wurtzite ZnS; PBE; V/N 20.1 Å³ per atom; vs experimental value: volume 19.81 Å³/atom (diffraction)
WAs$_{2}$ [C2/m, #12], under uniaxial strain of +1.5% in the [100] direction; PBE; V/N 17.5 Å³ per atom
TiO$_{2}$ [C2, #5]; CHGNet 0.3.0 (machine-learned potential); V/N 25.4 Å³ per atom; vs experimental value: TiO2 (P42/mnm): volume 10.41 Å³/atom (diffraction)
ordered Ge$_{0.25}$Si$_{0.75}$ [P3m1, #156]; r²SCAN; V/N 20.7 Å³ per atom
zinc-blende SnC [F-43m]; PBEsol; V/N 15.9 Å³ per atom
WRu3 [Pmmm]; PBEsol; V/N 14.0 Å³ per atom
AuAlTeSe [Pmm2, #25], at 8 GPa; PBE+D3(BJ); V/N 20.6 Å³ per atom
dhcp Al; CHGNet 0.3.0 (machine-learned potential); V/N 16.6 Å³ per atom; vs experimental value: Al (Fm-3m): volume 16.60 Å³/atom (diffraction)
TiWRu$_{2}$ [P4/mmm, #123], biaxially strained by +3% in the (001) plane; PET-OMAD-S (machine-learned potential); V/N 14.6 Å³ per atom
Fe$_{2}$Co [R32, #155], biaxially strained by -2.25% in the (0001) plane; PBEsol; V/N 9.5 Å³ per atom
BaMnSb$_{2}$ [I4/mmm, #139]; PBEsol; V/N 28.7 Å³ per atom; vs experimental value: volume 31.22 Å³/atom (diffraction)
ordered Zr$_{0.75}$Ti$_{0.25}$O$_{2}$ [P$\bar{4}$m2, #115], at 2.5 GPa; rigid-ion Morse (force field) (remark: doubtful); V/N 10.7 Å³ per atom
Mg$_{3}$NiO$_{4}$ [Pm$\bar{3}$m, #221]; rigid-ion Morse (force field); V/N 9.4 Å³ per atom
TaW4Mo3 [Cmmm], +2% uniaxial strain along [010]; EAM (force field); V/N 16.2 Å³ per atom
Ba$_{2}$MgIrO$_{6}$ [Fm$\bar{3}$m, #225]; PBE (remark: not the ground state); V/N 13.7 Å³ per atom
Cu$_{2}$CdSn [P$\bar{6}$m2, #187], biaxially strained by +2.4% in the (11$\bar{2}$0) plane; PET-OMat-S (machine-learned potential); V/N 19.1 Å³ per atom
K$_{6}$Mn$_{7}$O$_{14}$ [R$\bar{3}$, #148]; PBE+U; V/N 13.4 Å³ per atom
hexagonal WN [P$\bar{6}$m2, #187]; LAK; V/N 10.5 Å³ per atom; vs experimental value: volume 10.23 Å³/atom (diffraction)
NaFeO$_{2}$ [C2/m, #12], biaxially strained by +1% in the (100) plane; PBE; V/N 11.0 Å³ per atom; vs experimental value: unstrained NaFeO2 (Pna21): volume 13.60 Å³/atom (diffraction)
L10 TiGa [P4/mmm, #123], biaxially strained by +2.4% in the (001) plane; PBEsol; V/N 15.4 Å³ per atom
1T-SnSe2 [P-3m1], +1% biaxial strain in the (0001) plane; MACE-MPA-0+D3(BJ) (machine-learned potential); V/N 26.1 Å³ per atom; vs experimental value: unstrained SnSe2 (P-3m1): volume 25.64 Å³/atom (diffraction)
ordered Ga$_{0.6}$Al$_{0.4}$P [Imm2, #44]; PET-OMAD-S (machine-learned potential); V/N 20.3 Å³ per atom
ordered In$_{0.5}$Ga$_{0.5}$Te [R$\bar{3}$m, #166]; PBEsol; V/N 26.8 Å³ per atom
ordered Sn$_{0.5}$Ge$_{0.5}$Se$_{0.25}$Te$_{0.75}$ [Cm, #8], under uniaxial strain of +0.75% in the [001] direction; PET-OMat-S (machine-learned potential); V/N 29.9 Å³ per atom
MgLa$_{2}$S$_{4}$ [Fd$\bar{3}$m, #227]; LDA; V/N 27.2 Å³ per atom
SnVS$_{2}$Se$_{2}$ [P$\bar{6}$m2, #187]; PBE+D3(BJ); V/N 20.4 Å³ per atom
NbCoAl$_{2}$ [I$\bar{4}$m2, #119]; revPBE; V/N 14.8 Å³ per atom
ordered AlP$_{0.5}$As$_{0.5}$ [R3m, #160]; MACE-MPA-0+D3(BJ) (machine-learned potential); V/N 21.4 Å³ per atom
LaPtSb [F$\bar{4}$3m, #216]; PBEsol; V/N 25.8 Å³ per atom
EuGe2-type BaSi$_{2}$; revPBE; V/N 26.3 Å³ per atom; vs experimental value: volume 25.20 Å³/atom (diffraction)
MgZn$_{2}$O$_{3}$ [P6$_{3}$mc, #186], at 3 GPa; rSCAN; V/N 11.5 Å³ per atom
WMo$_{2}$S$_{6}$ [Cm, #8], biaxially strained by +3% in the (001) plane; PET-MAD-S 1.6+D3(BJ) (machine-learned potential); V/N 18.7 Å³ per atom